Calculated properties

PbGe4O9 [C2] by DFT (r2SCAN) → mean atomic volume 13 Å3/atom; vs lab value: volume 12.59 Å³/atom (diffraction)
YAlC(111) slab [Cmcm, #63] by DFT (r2SCAN) → surface energy γ 0.9 J m-2
Ca$_{2}$HoTaO$_{6}$(001) slab [P2$_{1}$/c, #14], on: cation by DFT (r2SCAN) (remark: with the H2O split) → adsorption energy of H$_{2}$O at a cation site -2.06 eV, cation-site adsorption energy of CO relative to that of H$_{2}$O 1.62 eV
Ni2FeO4 [Fd-3m], (100) surface, slab: large by RPBE → RPBE ΔE$_{ads}$(*H) -1.05 eV
Na$_{2}$SO$_{3}$ [P$\bar{3}$, #147] by hybrid DFT (HSE06) → computed minimum direct band gap 6.75 eV
NiGeO$_{3}$ [C2/c, #15] by r2SCAN+U+rVV10 → G 71 GPa, Young modulus 185 GPa
ordered Hf$_{0.5}$Zr$_{0.5}$N [R$\bar{3}$m, #166], hydrogen interstitial by DFT (r2SCAN) → binding energy for single-H insertion -1.31 eV, relaxation volume of one H interstitial 3.1 Å^3, change in total magnetization of the cell upon insertion of one H atom 0.00 Bohr magnetons
YSc$_{2}$N$_{3}$ [P$\bar{3}$m1, #164] by derived from HSE06, and from the study of doping limits (r2SCAN, against HSE06's band edges) → energy difference between the n-type and p-type doping limits 3.00 eV
Ag$_{2}$CdSiTeS$_{3}$ [Cm, #8] by DD-RSH-CAM with spin-orbit coupling → computed band-gap energy 1.8 eV
Sn7MoO16 [C2] by DFT (PBEsol) → largest site-resolved magnetic moment 0.83 Bohr magnetons, magnetisation μ$_{0M}$ 0.00 T, absolute spin polarisation at the Fermi level 0.00 %, energy change from FM to the most stable non-FM ordering -8 meV per magnetic atom
ThUCu4Si4 [P4/mmm], interstitial Co by DFT (r2SCAN) → binding energy for single-Co insertion -1.04 eV, relaxation volume of one Co interstitial 9.2 Å^3, change in total magnetization of the cell upon insertion of one Co atom 1.06 Bohr magnetons
Ti$_{4}$MoCo(010) slab [Cmmm, #65] by DFT (r2SCAN) → work function φ 3.6 eV
Ni$_{6}$Zn$_{2}$B [Fm$\bar{3}$m, #225] by r2SCAN+rVV10 (remark: the magnetic order is undecided) → largest site-resolved magnetic moment 0.10 Bohr magnetons, magnetisation μ$_{0M}$ 0.06 T, absolute spin polarisation at the Fermi level 62 %, energy change from FM to the most stable non-FM ordering 1 meV per magnetic atom
Ag$_{16}$BiIn$_{15}$Se$_{16}$S$_{16}$ [C2, #5] by HSEsol → calculated density 5.50 g/cm³, formation energy ΔE$_{cp}$ relative to the most competing phases 16 meV per atom
Fe$_{4}$Zn [Fmmm, #69] by DFT (r2SCAN) (remark: the magnetic order is undecided) → largest site-resolved magnetic moment 2.79 Bohr magnetons, magnetisation μ$_{0M}$ 2.03 T, absolute spin polarisation at the Fermi level 42 %, energy change from FM to the most stable non-FM ordering 3 meV per magnetic atom
Y3ScO6 [Ia-3], V on Y's site by r2SCAN, against HSE06's band edges → donor transition level below the conduction band minimum 2.40 eV, acceptor charge transition level referenced to the VBM 4.30 eV, deepest defect transition level, from the nearer of the VBM and CBM 2.40 eV, defect PL peak position 1.89 eV, classical carrier capture barrier ΔE$_{b}$ 0.83 eV
AgMg2GaTe4 [Pmn21] by hybrid DFT (HSE06) → computed band-gap energy 2.2 eV
Na$_{3}$GdI$_{2}$Br$_{4}$ [P2$_{1}$/c, #14] by DFT (r2SCAN) (remark: the magnetic order is undecided) → largest site-resolved magnetic moment 6.97 Bohr magnetons, magnetisation μ$_{0M}$ 0.25 T, energy change from FM to the most stable non-FM ordering 0.0 meV per magnetic atom
Ruddlesden–Popper Ba$_{3}$Sn$_{2}$O$_{7}$ by the study of doping limits (r2SCAN+rVV10, against HSE06's band edges) → depth of the n-type pinning level below the bottom of the conduction band -0.72 eV, lowest Fermi level attainable by p-type doping, referenced to the VBM 0.81 eV
Ga(IO3)3 [P63], (10-10) surface by DFT (r2SCAN) → IP 7.8 eV
TlAg$_{15}$Ga$_{16}$Se$_{24}$S$_{8}$ [P1, #1] by hybrid DFT (HSE06) → computed band-gap energy 1.4 eV
Ag7CuCd16Al8S32 [I-42m] by r2SCANh → computed E$_{g}$^SOC 2.05 eV, calculated density 4.35 g/cm³, formation energy ΔE$_{cp}$ relative to the most competing phases 4 meV per atom
Mn2FeSn3 [Cmmm] by r2SCAN+rVV10 → ΔH$_{f}$ 0.0 eV per atom
LaSbS$_{3}$ [P2$_{1}$/c, #14] by DD-RSH-CAM with spin-orbit coupling → computed band-gap energy 2.5 eV